First-principles data

[HSE06] TiSn3S5Se3 [R3m]: ΔE_f = -0.6 eV atom⁻¹
[r²SCAN] monoclinic BaN2S2Sr4 [C2/m]: ΔE_f = -1.4 eV atom⁻¹
[HSE06] monoclinic hafnium ruthenium titanium nitride HfRuTi2N2 [Pm]: volume = 12 Å3/atom
[PBEsol] rhombohedral chromium sulfide Cr2S3 [R-3c]: magnetic moment per atom = 1.2 μB/atom
[WC] tetragonal ordered Cu2Te0.5Se2.5 [I4/m]: density of states N(E) averaged over approximately E_F ± 0.2 eV = 0.481 states/eV per atom
[PBEsol] monoclinic BaPd2Sn2 intermetallic [C2/m], under uniaxial strain of +2.4% in the [100] direction: density of states N(E) averaged over approximately E_F ± 0.2 eV = 0.543 states/eV per atom, strain energy = 1.985 meV/atom, uniaxial stress σ (positive in tension) = 1.188 GPa
[r²SCAN] Fe3PbSb2 [P-6m2]: lowest zone-centre optic mode frequency (negative when imaginary) = 68.49 cm^-1
[r²SCAN] omega-Nb [P6/mmm], +1.5% uniaxial strain along [1-100] (remark: without LO-TO splitting): top zone-centre optical mode = 196 cm^-1
[PBEsol] In3GaAlP5 [R3m]: ΔE_f = -0.3 eV atom⁻¹
[PBEsol] orthorhombic AtH4N [Imm2], (001) biaxial strain, ε = -1%: strain energy = 0.226 meV/atom, average in-plane stress (σ_xx + σ_yy)/2 (tensile > 0) = -0.221 GPa
[vdW-DF] monoclinic cesium rubidium iridium sulfide CsRb2Ir3S6 [Cm], (001) plane strained biaxially by +2%, remaining dimensions unchanged: computed lowest direct bandgap = 1.489 eV
[HSE06] monoclinic F6SbTl [C2/m], (001) plane strained biaxially by +1%, remaining dimensions unchanged: computed lowest direct bandgap = 5.584 eV
[HSE12s] monoclinic gallium lead telluride Ga2PbTe4 [C2/m] (remark: doubtful): computed VBM–CBM gap = 0.3 eV
[HISS] trigonal sodium iridium telluride NaIrTe2 [P-3m1] (remark: without LO-TO splitting): top zone-centre optical mode = 200 cm^-1
[M06-SX] monoclinic ordered AlSe0.25S0.75 [Cm]: computed VBM–CBM gap = 2.2 eV
[WC] MnCo3 [Pm-3m]: magnetic moment per atom = 1.6 μB/atom [experiment: Co0.75Mn0.25 (alloy, Fm-3m): saturation moment per atom 0.5 μB (magnetisation)]
[SOGGA] tetragonal ordered Cs0.5K0.5InPb [P4mm]: lowest zone-centre optic mode frequency (negative when imaginary) = 31.39 cm^-1
[LDA] osbornite (NTi): density of states N(E) averaged over approximately E_F ± 0.2 eV = 0.392 states/eV per atom, average Fermi velocity = 7.414 10⁵ m/s, Drude plasma energy ħω_p averaged over directions = 8.007 eV, ρ × λ (directional average) = 5.859 10⁻¹⁶ Ω m² [experiment: plasma energy 7 eV]
[HSE03] tetragonal AsBaHHg [P4/nmm], (001) biaxial strain, ε = -0.5% (remark: doubtful: it relaxed to a cell whose proportions differ from the given one's by over 8%; without LO-TO splitting): top zone-centre optical mode = 765 cm^-1
[PBEsol] orthorhombic francium gold sulfide FrAuS [Cmcm]: static relative permittivity = 10
[PBEsol] monoclinic GeMnPdSiSr [C2]: density = 6.332 g cm⁻³, avg. NN distance r_NN = 2.596 Å, mean Ge–neighbor distance (5 nearest neighbors) = 2.524 Å, mean Si–neighbor distance (5 nearest neighbors) = 2.466 Å
[PBEsol] hexagonal InN2STi4 [P-6m2]: volume = 13 Å3/atom
[N12-SX] rhombohedral ordered Sb2S1.5Se0.5Te [R3m]: computed lowest direct bandgap = 0.466 eV
[r²SCAN] hexagonal ZrAuGa intermetallic [P6_3mc]: density of states N(E) averaged over approximately E_F ± 0.2 eV = 0.281 states/eV per atom, relative energy E_rel (reference: F-43m structure) = -38.62 meV/atom